First-principles data

Formula	Space group	Case	Theory	Remark	Result	expt.
alpha-B	-	-	PET-OMAD-S (machine-learned potential)	-	mean lattice thermal conductivity at 300 K 117.2 W/(m K); lattice thermal conductivity across the c axis at 300 K 97.94 W/(m K); lattice thermal conductivity along the c axis at 300 K 155.6 W/(m K); mean lattice thermal conductivity at 300 K with a single isotope of each element 142.3 W/(m K)	B (β, R-3m): thermal conductivity 27.6 W/(m K) (300 K), thermal conductivity 0.27 W/(cm K), or 27 W/(m K) (single crystal, 290 K, averaged over crystal directions); B (β-rhombohedral, R-3m): thermal conductivity 27.4 W/(m K) (298 K)
marcasite FeS2	#58	at 5 GPa	PET-OMAD-S (machine-learned potential)	-	mean lattice thermal conductivity at 300 K 76.92 W/(m K); mean lattice thermal conductivity at 300 K with a single isotope of each element 82.61 W/(m K)	FeS2 (Pa-3) at ambient pressure: thermal conductivity 40 W/(m K) (polycrystal, 300 K)
2H-NbLiS2	#194	-	PET-MAD-S 1.6 (machine-learned potential)	-	mean lattice thermal conductivity at 300 K 15.65 W/(m K); lattice thermal conductivity across the c axis at 300 K 21.80 W/(m K); lattice thermal conductivity along the c axis at 300 K 3.354 W/(m K); mean lattice thermal conductivity at 300 K with a single isotope of each element 15.88 W/(m K)	-
B2NP	#26	-	PET-OMat-S (machine-learned potential)	doubtful	mean lattice thermal conductivity at 300 K 103.3 W/(m K); mean lattice thermal conductivity at 300 K with a single isotope of each element 110.4 W/(m K)	-